[PBE] Zr2AlN MAX phase: electronic density of states near the Fermi level (within about 0.4 eV) = 0.383 states/eV per atom
[HSE06+D3(BJ)] InGaS2 (P6_3mc), two-dimensional (2D) nanosheet, 2 layers (remark: doubtful): ionisation energy = 6.85 eV
[PBEsol] NbW2Si6 (Fmmm): formation energy per atom = -0.49 eV per atom
[PBEsol] BaPd2PAs (P4mm), Sr atom occupying a Ba lattice site, 16.7% Sr: a-axis lattice constant = 4.266 angstrom, cell parameter along the c axis = 5.619 angstrom, mean distance between the dopant and its 16 nearest neighbours = 3.430 angstrom, per-atom volume change ΔV/V0 = -1.569 %
[HSE03] In8Se5S3, sheet: ionisation energy = 6.44 eV
[PBEsol] VMoNi4 (C2/m), (100) surface, 8.4 Å film: work function Φ = 5.03 eV
[PET-OMat-S (machine-learned potential)] Ta3NbC3 (R3m): elastic constant C44 = 66.12 GPa, VRH Poisson's ratio = 0.323
[HSE06@PBE] KRbSn2O3 (R-3m): calculated band gap = 1.55 eV
[PET-OMat-S (machine-learned potential)] V2B3 (001) (Cmcm), 6.0 Å film: surface energy γ = 3.64 J m-2
[r2SCAN] W2Mo (110) (Cmme), 6.4 Å film: work function Φ = 4.34 eV
[PBE] marcasite RuP2: a-axis lattice constant = 5.141 angstrom, unit-cell edge length b = 5.922 angstrom, cell parameter along the c axis = 2.899 angstrom [observed: a = 5.117, b = 5.891, c = 2.871 Å (diffraction, on the paper's own axes)]
[MACE-MPA-0 (machine-learned potential)] TiTaSi2 (010) (Immm), 4.5 Å film: surface energy γ = 1.18 J m-2
[PBEsol] B2 CoAl (110) (Pm-3m), 8.1 Å film: work function Φ = 4.93 eV
[PBEsol] kesterite Cu2ZnSiSe4, Al atom occupying a Zn lattice site, 1 in 4: substitution energy E_sub = 0.78 eV
[PBE+D3(BJ)] W2Mo2S2Te5Se (Pm): volumetric mass density = 8.409 g/cm³, average nearest-neighbor distance ⟨dNN⟩ = 2.568 angstrom, a-axis lattice constant = 5.815 angstrom, unit-cell edge length b = 3.380 angstrom, cell parameter along the c axis = 13.47 angstrom, conventional unit cell angle β = 91.36 degrees
[LDA] Mg2Zn2S3Se (11-20) (P3m1), 9.9 Å film: calculated band gap = 2.30 eV
[PBEsol] SnGe2SiO8 (Imm2): ΘD (elastic) = 704.1 K
[LDA] PtNi3Si4 (R3): a-axis lattice constant = 6.470 angstrom, cell parameter along the c axis = 7.833 angstrom
[LDA] NiAs-type CrTe (10-10), 3.5 Å film: net magnetic moment μ = 1.97 μB per atom
[PW91] Mo2GeSi3 (Amm2), (010) surface, 9.1 Å film: work function Φ = 4.41 eV
[rev-vdW-DF2] GeBiSbTe4 (R3m), two-dimensional (2D) nanosheet, 1 layer: electron effective mass m* = 0.10 m₀
[SevenNet-l3i5 (machine-learned potential)] RuIr (P-6m2), neutral H interstitial defect, 36-atom cell, Ir-rich: defect formation energy = 1.14 eV
[revPBE+D3(BJ)] Au2P3 (C2/m), Ag atom occupying an Au lattice site (2-fold site), 1 in 12 (remark: doubtful: it includes the strain energy of another functional's geometry): substitution energy E_sub = 0.29 eV
[PET-OMat-S (machine-learned potential)] InAlPSb (11-20) (R3m), 10.7 Å film: surface energy γ = 0.52 J m-2